Simulation summary

Calculations on TiRhCoTl (F-43m) with DFT (PBEsol) yield a lowest optical phonon frequency at Γ (imaginary shown as negative) of 165.3 cm⁻¹.
Calculations on Nb3WFe2 (P4/mmm) (spins alternating (110) planes) with vdW-DF-cx yield a net magnetic moment μ of 0.00 μ_B/atom.
Calculations on La6UO12 (R-3) with HISS yield a theoretical E_g (direct) of 4.586 eV and a hole effective mass (harmonic mean over directions) of 3.622 mₑ.
With SevenNet-l3i5 (machine-learned potential), we obtain for MnNi6Zn (P4/mmm, tetragonal) a bulk modulus B of 139 GPa.
Calculations on Rh5Co (P-3m1, trigonal) with DFT (PBEsol) yield a mean atomic volume of 13.1 Å^3/atom.
With r2SCAN meta-GGA, we obtain for Ag2Te2S (C2/m, monoclinic) a formation energy from the elements of -0.02 eV per atom.
Calculations on Re2GaC (P6_3/mmc, hexagonal) with DFT (PBEsol) yield a formation energy from the elements of 0.28 eV per atom.
With r2SCAN+D3(BJ), we obtain for C20H16 (P-1, triclinic) (4.5 GPa) a mean atomic volume of 7.5 Å^3/atom. In the lab, C20H16 (P-1) at ambient pressure shows a volume of 9.36 Å³/atom (143 K, diffraction).